Simulation summary

r2SCAN meta-GGA run on magnesium acetylide (P4_2/mnm, no. 136) finished: lattice constant a = 3.936 Å, lattice constant c = 4.935 Å, density = 2.099 g/cm³, mean distance to the nearest neighbour = 1.550 Å, shortest distance from C to its first shell of neighbours = 1.245 Å, longest distance from C to its first shell of neighbours = 1.245 Å; vs expt.: a = 3.934, c = 5.021 Å (powder, diffraction), density 2.073 g/cm³ (X-ray)
DFT (PBEsol) run on Pt5Ge (C2/m, no. 12) (remark: without LO-TO splitting) finished: highest zone-center phonon = 241 cm⁻¹
HSE06 hybrid DFT run on TiNi2Pb (Fm-3m, no. 225) finished: bulk modulus = 159 GPa
evGW0@PBEsol run on V4Co4SiGe3 (P-43m), at 16 GPa finished: computed smallest direct gap = 1.455 eV
DD-RSH-CAM run on magnesium metasilicate (C2/m, no. 12), +2.4% equibiaxial strain in (001), other strain components zero finished: computed band gap = 8.52 eV; vs expt.: unstrained MgSiO3 (enstatite, Pbca): band gap 8.8 eV (300 K, normal-incidence specular reflectance)
r2SCAN meta-GGA run on Ti2Rh (I4/mmm, no. 139) finished: phonon-limited resistivity at 300 K = 9.8 μΩ cm
DFT (PBEsol) run on V3W (Cmcm, no. 63) finished: density of states within about 0.2 eV of the Fermi level = 1.289 states/eV per atom
r2SCAN meta-GGA run on ordered Ga2SeTe1.5S0.5 (P1, no. 1) finished: formation energy = -0.55 eV per atom